Calculated properties

Fe$_3$CoPt$_3$Ni$_5$ (Pmm2, no. 25) by PBE => lattice parameter a 3.687 Å, b 3.693 Å, c-axis lattice parameter 10.99 Å, ρ$_{calc}$ 12.26 g cm⁻³, mean nearest-neighbor separation 2.558 Å
Ge$_2$Sc$_2$Te$_5$ (R3m, no. 160), under an applied pressure of 0.5 GPa by rev-vdW-DF2 => lattice parameter a 4.070 Å, c-axis lattice parameter 53.35 Å, ρ$_{calc}$ 5.683 g cm⁻³, mean nearest-neighbor separation 2.837 Å, min. Te–1NN distance 2.780 Å, longest Te bond length in the first coordination shell 3.011 Å
theta-alumina, under biaxial strain of -3% in the (001) plane by PBEsol => lattice parameter a 11.46 Å, b 2.833 Å, c-axis lattice parameter 5.755 Å, ρ$_{calc}$ 3.740 g cm⁻³, mean nearest-neighbor separation 1.779 Å, min. O–1NN distance 1.745 Å; vs lab value: Al2O3 (C2/m): a = 11.795, b = 2.91, c = 5.621 Å (powder, diffraction structure refinement, on the paper's own axes); unstrained Al2O3 (θ, C2/m): density 3600 kg/m³ (approximate value)
IrWO$_5$ (Amm2, no. 38) by r²SCAN => lattice parameter a 3.759 Å, b 3.921 Å, c-axis lattice parameter 12.34 Å, ρ$_{calc}$ 8.324 g cm⁻³, mean nearest-neighbor separation 1.886 Å, min. O–1NN distance 1.780 Å
Au$_4$InSn (C2, no. 5), under biaxial strain of -0.8% in the (001) plane by PBEsol => lattice parameter a 8.638 Å, b 4.879 Å, c-axis lattice parameter 6.476 Å, ρ$_{calc}$ 14.58 g cm⁻³, mean nearest-neighbor separation 2.819 Å, min. Au–1NN distance 2.819 Å
2H-silver, under biaxial strain of +1.5% in the (11$\bar{2}$0) plane by r²SCAN => lattice parameter a 2.932 Å, ρ$_{calc}$ 10.16 g cm⁻³, lattice strain perpendicular to the (11$\bar{2}$0) planes -1.530 %; vs lab value: unstrained Ag (Fm-3m): density 10.5 g/cm³ (bulk); unstrained Ag (P63/mmc): a = 2.93, c = 4.79 Å (diffraction)
Cd$_5$Zn$_2$SSe$_6$ (R3m, no. 160) by PBEsol => lattice parameter a 4.175 Å, c-axis lattice parameter 72.12 Å, ρ$_{calc}$ 5.485 g cm⁻³, mean nearest-neighbor separation 2.526 Å, min. S–1NN distance 2.512 Å, longest S bond length in the first coordination shell 2.541 Å
InSbSeTe2 (Imm2), -1.2% biaxial strain in the (001) plane by PBEsol => lattice parameter a 4.210 Å, b 5.982 Å, c-axis lattice parameter 22.28 Å, ρ$_{calc}$ 6.756 g cm⁻³, mean nearest-neighbor separation 2.946 Å, min. In–1NN distance 2.954 Å
Ca2MgPbGe2 (P-4m2), -2.4% biaxial strain in the (110) plane by PBE => lattice parameter a 5.021 Å, c-axis lattice parameter 6.652 Å, ρ$_{calc}$ 4.527 g cm⁻³, mean nearest-neighbor separation 3.001 Å, min. Ca–1NN distance 3.045 Å, longest Ca bond length in the first coordination shell 3.617 Å
Y$_3$Sc$_2$In$_3$N$_8$ (Cm, no. 8), under biaxial strain of +2% in the (010) plane by r²SCAN => lattice parameter a 22.42 Å, b 3.316 Å, c-axis lattice parameter 5.852 Å, ρ$_{calc}$ 6.239 g cm⁻³, mean nearest-neighbor separation 2.342 Å, min. In–1NN distance 2.326 Å
KLaTi$_2$O$_6$ (Amm2, no. 38), +2% [100] uniaxial strain by PBEsol => lattice parameter a 7.961 Å, b 5.466 Å, c-axis lattice parameter 5.466 Å, ρ$_{calc}$ 5.163 g cm⁻³, mean nearest-neighbor separation 2.097 Å, min. Ti–1NN distance 1.928 Å
Mo3ReS8 (Pmm2), [010] axis strained uniaxially by +1% by PBE+D3(BJ) => lattice parameter a 3.133 Å, b 12.16 Å, c-axis lattice parameter 5.448 Å, ρ$_{calc}$ 5.843 g cm⁻³, mean nearest-neighbor separation 2.393 Å, min. Mo–1NN distance 2.398 Å
Au$_2$PbSnO$_4$ (P$\bar{3}$m1, no. 164) by PBE (remark: doubtful) => lattice parameter a 3.614 Å, c-axis lattice parameter 12.51 Å, mean nearest-neighbor separation 2.104 Å
HfZrTiN$_3$ (Imm2, no. 44) by PBEsol => lattice parameter a 3.135 Å, b 4.442 Å, c-axis lattice parameter 9.396 Å, ρ$_{calc}$ 9.126 g cm⁻³, mean nearest-neighbor separation 2.188 Å, min. N–1NN distance 2.177 Å
Cs$_2$HgS$_2$ (Pbam, no. 55), under biaxial strain of -2.4% in the (010) plane by PBEsol => lattice parameter a 7.728 Å, b 10.35 Å, c-axis lattice parameter 4.415 Å, ρ$_{calc}$ 4.990 g cm⁻³, mean nearest-neighbor separation 2.785 Å, min. Cs–1NN distance 3.503 Å
In$_5$Cl$_9$ (R$\bar{3}$c, no. 167) by PBEsol => lattice parameter a 12.24 Å, c-axis lattice parameter 17.40 Å, ρ$_{calc}$ 3.943 g cm⁻³, mean nearest-neighbor separation 2.651 Å, min. In–1NN distance 2.426 Å, longest In bond length in the first coordination shell 3.396 Å; vs lab value: a = 12.343, c = 17.831 Å (diffraction)
Ba$_4$Ti$_3$O$_{10}$ (Cmce, no. 64), under an applied pressure of 9 GPa by r²SCAN => lattice parameter a 5.566 Å, b 5.566 Å, c-axis lattice parameter 28.75 Å, ρ$_{calc}$ 6.359 g cm⁻³, mean nearest-neighbor separation 2.133 Å, min. Ba–1NN distance 2.642 Å
Cu$_3$Ag$_3$Sn$_2$ (P4mm, no. 99) by PBE => lattice parameter a 3.338 Å, c-axis lattice parameter 12.48 Å, ρ$_{calc}$ 8.974 g cm⁻³, mean nearest-neighbor separation 2.778 Å, min. Cu–1NN distance 2.724 Å, longest Cu bond length in the first coordination shell 3.338 Å
In9Al2GaTe3Se9 (P31m), +1% biaxial strain in the (0001) plane by PBE+D3(BJ) => lattice parameter a 7.063 Å, c-axis lattice parameter 16.81 Å, ρ$_{calc}$ 5.146 g cm⁻³, mean nearest-neighbor separation 2.663 Å, min. Ga–1NN distance 2.632 Å, longest Ga bond length in the first coordination shell 2.704 Å
Sn$_2$GeSi$_3$N$_8$ (Pm, no. 6), under biaxial strain of -1% in the (001) plane by PBEsol => lattice parameter a 7.907 Å, b 3.062 Å, c-axis lattice parameter 8.025 Å, ρ$_{calc}$ 4.868 g cm⁻³, mean nearest-neighbor separation 1.787 Å, min. Sn–1NN distance 1.961 Å
orthorhombic NaTaO3 (Pnma) by PBE => lattice parameter a 5.584 Å, b 7.861 Å, c-axis lattice parameter 5.528 Å, ρ$_{calc}$ 6.896 g cm⁻³, mean nearest-neighbor separation 2.086 Å, min. Ta–1NN distance 1.997 Å; vs lab value: a = 5.494, b = 7.751, c = 5.513 Å (diffraction, on the paper's own axes), density 7.127 g/cm³ (single crystal)
KFeGe3O8 (P-1) by PBE+U => lattice parameter a 7.717 Å, b 8.017 Å, c-axis lattice parameter 8.524 Å
Ag$_4$WO$_4$ (I4/mmm, no. 139) by LDA => lattice parameter a 7.032 Å, c-axis lattice parameter 4.831 Å, ρ$_{calc}$ 9.445 g cm⁻³, mean nearest-neighbor separation 2.077 Å
ordered Ge$_{0.25}$Si$_{0.75}$O$_2$ (P$\bar{4}$m2, no. 115), under an applied pressure of 3 GPa by PBE => lattice parameter a 5.320 Å, c-axis lattice parameter 7.565 Å, ρ$_{calc}$ 2.209 g cm⁻³, mean nearest-neighbor separation 1.613 Å, min. Ge–1NN distance 1.709 Å, longest Ge bond length in the first coordination shell 1.709 Å